Simulation summary

magnesium chloride in Fd-3m, no. 227 by PBE0 → volume per atom 23.2 Å^3/atom; vs experiment: MgCl2 (P-3m1): volume = 22.68 Å³/atom (diffraction)
MnPdO4 in P2_1/c, no. 14 by r2SCAN+U → total magnetic moment per atom 0.00 μB/atom
AcGaN2 in P2_1/c, no. 14 by r2SCAN → E_form -0.98 eV atom⁻¹
MgSi2P2Cl2 in R-3m, no. 166 by r2SCAN+rVV10 → volume per atom 21.4 Å^3/atom
Hf6VN7 in R-3, no. 148 by r2SCAN → E_form -1.80 eV atom⁻¹
NH4Ga3F9 in P6_3mc, no. 186 by r2SCAN → computed energy band gap 0.00 eV
MnRuAl3 in P3m1, no. 156 by r2SCAN → total magnetic moment per atom 0.81 μB/atom
Cs2Se2S in Pmc2_1, no. 26 by r2SCAN → E_form -0.96 eV atom⁻¹